formula  symmetry  system  theory  result  measured
ilmenite NaBiO3  -  Mg at the Na position, 1 in 6  DFT-r2SCAN  a 5.619 Å; lattice constant c 15.36 Å; mean dopant-site bond length (CN = 6) 2.172 Å; per-atom volume change ΔV/V_0 -2.227 %  -
NbSiAs  No. 129  -  DFT-PBEsol  a 3.475 Å; lattice constant c 7.876 Å; mass per unit volume 6.840 g/cm3; average distance from each atom to its closest neighbor 2.595 Å; closest atom–atom distance 2.457 Å  a = 3.491, c = 7.899 Å
Ag3Cu3Sn2  No. 25  Au at the Ag position (site 1 of 2), 8.33% Au  DFT-PBE  a 4.555 Å; b-axis length 5.898 Å; lattice constant c 5.117 Å; mean dopant-site bond length (CN = 12) 2.920 Å; per-atom volume change ΔV/V_0 0.135 %  -
NiCu5  No. 12  -  DFT-PBEsol  a 12.96 Å; b-axis length 2.520 Å; lattice constant c 4.322 Å; mass per unit volume 9.375 g/cm3; average distance from each atom to its closest neighbor 2.491 Å; angle between the a and c axes of the conventional cell 109.1 °  -
B2 LiAg  -  -  DFT-PBEsol  a 3.110 Å; mass per unit volume 6.340 g/cm3; average distance from each atom to its closest neighbor 2.693 Å; closest atom–atom distance 2.693 Å  a = 3.174 Å (cubic), density 5.99 g/cm³ (CsCl type)
trigonal Se  -  -  DFT-PBEsol  a 4.026 Å; lattice constant c 5.126 Å  a = 4.35, c = 4.95 Å (hexagonal, X-ray diffraction)
SrAg2  Imma  -  DFT-r2SCAN  a 4.817 Å; b-axis length 7.714 Å; lattice constant c 8.256 Å  a = 4.817, b = 7.71, c = 8.263 Å (diffraction, on the paper's own axes)
ordered CdSe0.25Te0.75  No. 160  -  DFT-r2SCAN  a 4.566 Å; lattice constant c 44.69 Å  -
ordered Ga0.25Al0.75N  No. 215  O at the N position, 1 in 16  DFT-PBEsol  a 4.412 Å; mean dopant-site bond length (CN = 4) 1.980 Å; per-atom volume change ΔV/V_0 0.369 %  -
Cs2TeI6  Fm-3m  -  DFT-PBEsol  a 11.61 Å; mass per unit volume 4.903 g/cm3; average distance from each atom to its closest neighbor 3.193 Å; closest atom–atom distance 2.933 Å  a = 11.691 Å (single crystal, 293 K, single-crystal X-ray diffraction), density 4.7 g/cm³ (cubic)
ZnSnO3  No. 155  Sb at the Sn position, 1 in 8  DFT-PBE  a 5.363 Å; lattice constant c 14.46 Å; mean dopant-site bond length (CN = 6) 2.056 Å; per-atom volume change ΔV/V_0 0.897 %  -
ordered Sc0.75In0.25N  No. 123  Cd at the In position, 1 in 4  DFT-PBE  a 3.212 Å; lattice constant c 9.256 Å; mean dopant-site bond length (CN = 6) 2.366 Å; per-atom volume change ΔV/V_0 0.310 %  -
C15 CaPt2  No. 227  -  DFT-PBE  a 7.710 Å  a = 7.629 Å (powder)
WMoS3Se  No. 156  Fe at the Mo position, 1 in 4  PBE+D3(BJ)  a 3.177 Å; lattice constant c 12.23 Å; mean dopant-site bond length (CN = 6) 2.380 Å; per-atom volume change ΔV/V_0 -0.529 %  -
HfZrNbN3  No. 44  -  DFT-PBE  a 3.199 Å; b-axis length 4.503 Å; lattice constant c 9.645 Å; mass per unit volume 9.671 g/cm3; average distance from each atom to its closest neighbor 2.237 Å; closest atom–atom distance 2.212 Å  -
BaAlSi  P-6m2  -  DFT-r2SCAN  a 4.302 Å; lattice constant c 5.211 Å; mass per unit volume 3.825 g/cm3; average distance from each atom to its closest neighbor 2.856 Å; closest atom–atom distance 2.484 Å  -
Al3NAs2  No. 119  O at the As position, 1 in 10  DFT-PBE  a 3.601 Å; lattice constant c 16.20 Å; mean dopant-site bond length (CN = 4) 2.212 Å; per-atom volume change ΔV/V_0 -3.632 %  -
ScAl3C3  No. 194  -  DFT-r2SCAN  a 3.346 Å; lattice constant c 16.72 Å  a = 3.355, c = 16.776 Å (diffraction)
MgCdSn2O6  No. 146  -  DFT-r2SCAN  a 5.385 Å; lattice constant c 14.43 Å  -
ScBi2AlO6  No. 146  Sn at the Bi position (site 1 of 2), 1 in 6  DFT-PBEsol  a 5.512 Å; lattice constant c 13.83 Å; mean dopant-site bond length (CN = 6) 2.293 Å; per-atom volume change ΔV/V_0 -0.805 %  -
SnWS2TeSe  No. 156  -  rVV10  a 3.579 Å; lattice constant c 12.77 Å  -
Si2CGe  No. 156  -  DFT (LDA)  a 3.421 Å; lattice constant c 11.72 Å; mass per unit volume 3.936 g/cm3; average distance from each atom to its closest neighbor 2.047 Å; closest atom–atom distance 1.888 Å  -
YPb2TaO6  No. 38  -  DFT-PBE  a 8.138 Å; b-axis length 6.200 Å; lattice constant c 6.422 Å; mass per unit volume 7.997 g/cm3; average distance from each atom to its closest neighbor 2.065 Å; closest atom–atom distance 1.853 Å  -
Hf3Ge2  No. 127  Ti at the Hf position (4-fold site), 1 in 18  DFT-PBEsol  a 7.065 Å; lattice constant c 3.665 Å; mean dopant-site bond length (CN = 4) 2.735 Å; per-atom volume change ΔV/V_0 -0.674 %  -
Zr2Fe2AsI  No. 160  Ge at the As position, 1 in 4  DFT-PBE  a 4.224 Å; lattice constant c 20.90 Å; mean dopant-site bond length (CN = 10) 2.782 Å; per-atom volume change ΔV/V_0 0.384 %  -
YScN2  No. 12  -  DFT-PBEsol  a 10.94 Å; b-axis length 3.300 Å; lattice constant c 5.731 Å; mass per unit volume 5.281 g/cm3; average distance from each atom to its closest neighbor 2.282 Å; angle between the a and c axes of the conventional cell 100.1 °  -
Ge4SSe2Te  Pm  As substituting for Se (site 1 of 2), 1 in 8  rVV10  a 4.554 Å; b-axis length 3.934 Å; lattice constant c 11.42 Å; mean dopant-site bond length (CN = 3) 2.605 Å; per-atom volume change ΔV/V_0 -0.350 %  -
2H-CuGaO2  P63/mmc  -  DFT-PBEsol  a 2.974 Å; lattice constant c 11.43 Å  -
CuPt-ordered In0.5Ga0.5P  -  -  DFT-PBE  a 4.053 Å; lattice constant c 19.93 Å; mass per unit volume 4.331 g/cm3; average distance from each atom to its closest neighbor 2.434 Å; average distance from P to its 4 nearest neighbors 2.487 Å  -
Zn2SnGeO6  No. 146  N at the O position (4-fold site), 1 in 24  DFT-PBE  a 5.220 Å; lattice constant c 13.79 Å; mean dopant-site bond length (CN = 4) 2.121 Å; per-atom volume change ΔV/V_0 0.440 %  -
Sc2InN3  No. 164  S at the N position (next to 6 Sc), 1 in 12  DFT-PBEsol  a 3.258 Å; lattice constant c 7.891 Å; mean dopant-site bond length (CN = 6) 2.418 Å; per-atom volume change ΔV/V_0 4.131 %  -
NbNiAl2  No. 119  -  DFT-PBE  a 3.805 Å; lattice constant c 8.198 Å; mass per unit volume 5.751 g/cm3; average distance from each atom to its closest neighbor 2.691 Å; closest atom–atom distance 2.691 Å  -